Within DFT-PBEsol, a two-dimensional crystal of zirconium diselenide (+1.5% in-plane uniaxial strain perpendicular to the shortest lattice vector) is found to have a calculated direct band gap of 0.954 eV. tetragonal In5AlP6 in #115 was studied in DFT-PBEsol, where its calculated direct band gap equals 0.674 eV. Within DFT-PBE, cubic cesium lead iodide in #221 (at 2 gigapascals) is found to have a calculated direct band gap of 1.121 eV. Within DFT-HSE06, monoclinic La3LuO6 in #8 is found to have a calculated direct band gap of 5.524 eV. Within PBE+D3(BJ), triclinic vanadium pentoxide in #2 (+3% equibiaxial strain in (100)) is found to have a calculated direct band gap of 1.595 eV. Measurements on unstrained V2O5 (Pmmn) find a smallest direct gap of 2.3 eV (powder, diffuse reflectance). Within HSE06@PBE, monoclinic In2Al2S5O in #5 (+2% axial strain in the [100] direction) is found to have a calculated direct band gap of 1.655 eV. rhombohedral ScGaO3 in #155 was studied in HSEsol, where its calculated direct band gap equals 5.323 eV. Within RPBE+D3, trigonal selenium in #152 is found to have a calculated direct band gap of 1.075 eV. Measurements on Se (P3121) find a smallest direct gap of 1.95 eV (at an unstated temperature). Within HSE06@PBE, trigonal WMoS2Se2 in #156 (-3.6% (0001) biaxial strain, out-of-plane dimension fixed) is found to have a calculated direct band gap of 1.361 eV. Measurements on WMoS2Se2 (alloy, P63/mmc) find an optical gap of 1.74 eV (nanostructure, UV-Vis absorbance). Within DFT-PBE, orthorhombic Ca2Si in Pnma (+3.6% shear strain between [100] and [010]) is found to have a calculated direct band gap of 0.197 eV. As measured, unstrained Ca2Si (Pnma) has a band gap of 0.9 eV (298 K). Within PBE+D3(BJ), ZrSSe in P2/m (on the lattice of SnSSe) is found to have a calculated direct band gap of 0.608 eV. rhombohedral Ga2PCl in #160 was studied in GW (G0W0 from PBEsol), where its calculated direct band gap equals 2.390 eV. tetragonal Sr2HfSnO6 in #123 (at 2 gigapascals) was studied in DFT-PBE, where its calculated direct band gap equals 2.733 eV. Within HSE06@PBE, tetragonal Cs2SnGeI6 in #83 (-3% axial strain in the [100] direction) is found to have a calculated direct band gap of 0.626 eV. In the lab, Cs2SnGeI6 (alloy, R3m) shows a band gap of 1.5 eV (film, optical absorption). orthorhombic ScSn2BiO6 in #44 (at 6 gigapascals) was studied in WC, where its calculated direct band gap equals 1.068 eV. Within DFT-HSE06, monoclinic In2GaAlN4 in #8 is found to have a calculated direct band gap of 1.801 eV.